Computed values

Task: estimate the PBEsol result for Pb3Si11 [I-4m2].
Answer: energy of formation 0.3 eV per atom

Task: estimate the AM05 result for chalcopyrite CuInS2 [No. 122] (remark: without LO-TO splitting).
Answer: top optical phonon 320 cm⁻¹
Experiment gives it a highest zone-centre phonon of 328 cm⁻¹ (infrared spectroscopy).

Task: estimate the r2SCAN result for CdHg3ZnSe5 [Imm2] (at 4 GPa).
Answer: lattice constant a 4.179 Å, lattice constant b 4.179 Å, lattice constant c 29.98 Å, density 7.450 g/cm³, mean distance to the nearest neighbour 2.553 Å and shortest distance from Cd to its first shell of neighbours 2.591 Å

Task: estimate the PET-MAD-S 1.6 (machine-learned potential) result for In3Al2Sb2As3 [No. 160] (remark: without LO-TO splitting).
Answer: top optical phonon 357 cm⁻¹

Task: estimate the r2SCAN result for KCuTe [P63/mmc].
Answer: lowest optical phonon at the zone centre (negative if imaginary) 50.31 cm⁻¹, mean lattice thermal conductivity at 300 K 3.002 W/(m K), lattice thermal conductivity across the c axis at 300 K 3.960 W/(m K), lattice thermal conductivity along the c axis at 300 K 1.086 W/(m K) and mean lattice thermal conductivity at 300 K with a single isotope of each element 3.048 W/(m K)

Task: estimate the r2SCAN result for Zr2N2Se [No. 194] (at a pressure of 4 GPa).
Answer: volume 15 Å³ per atom

Task: estimate the vdW-DF2 result for the strontium calcium titanium nitride SrCaTi2N4 [No. 99].
Answer: lowest optical phonon at the zone centre (negative if imaginary) 96.45 cm⁻¹

Task: estimate the HSE06 result for the magnesium scandium nitride MgSc2N [No. 166].
Answer: density of states within about 0.2 eV of the Fermi level 0.485 states/eV per atom, mean Fermi velocity 3.428 10⁵ m/s, shear modulus (Hill average) 57.81 GPa, Young's modulus (Hill average) 140.9 GPa, elastic constant C11 201.9 GPa and elastic constant C12 49.63 GPa

Q: What does r2SCAN+D3(BJ) give for TaPtAl intermetallic [No. 107]?
A: The density of states within about 0.2 eV of the Fermi level is 0.292 states/eV per atom, the mean Fermi velocity is 4.490 10⁵ m/s, the Drude plasma energy (mean over directions) is 3.669 eV, the Drude plasma energy (in the basal plane) is 3.719 eV, the Drude plasma energy (along c) is 3.567 eV and the resistivity times mean free path, ρλ (mean over directions) is 20.62 10⁻¹⁶ Ω m².

Task: estimate the PBEsol result for ordered Si0.5Ge0.1Sn0.4 [No. 119] (at a pressure of 8 GPa).
Answer: volume 23 Å³ per atom

Task: estimate the HSE06 result for the zirconium vanadium carbide ZrV2C2 [No. 166].
Answer: density of states within about 0.2 eV of the Fermi level 0.247 states/eV per atom, shear modulus (Hill average) 120.7 GPa, Young's modulus (Hill average) 308.8 GPa, elastic constant C11 456.0 GPa, elastic constant C12 108.3 GPa and elastic constant C13 129.7 GPa

Q: What does SevenNet-0 (machine-learned potential) give for V5Ru intermetallic [No. 65] (remark: doubtful: it relaxed to a cell whose proportions differ from the given one's by over 8%)?
A: The lowest optical phonon at the zone centre (negative if imaginary) is 103.9 cm⁻¹.

Task: estimate the HSE06 result for Ag2AuTlTiTe4 [P-42m].
Answer: density 6.407 g/cm³, mean distance to the nearest neighbour 2.756 Å, lattice constant a 6.864 Å, lattice constant c 6.466 Å and mean distance from the Te site to its 4 nearest neighbours 2.778 Å

Task: estimate the SCAN+rVV10 result for the titanium gold arsenide Ti6AuAs2 [No. 189].
Answer: density of states within about 0.2 eV of the Fermi level 0.628 states/eV per atom

Task: estimate the r2SCAN+rVV10 result for SeS2 [No. 5] (under uniaxial strain of +1.5% in the [010] direction, other dimensions fixed).
Answer: calculated smallest direct gap 2.098 eV

Task: estimate the HSE06 result for Pt4SiGe3 [Pmm2].
Answer: calculated band gap 0.0 eV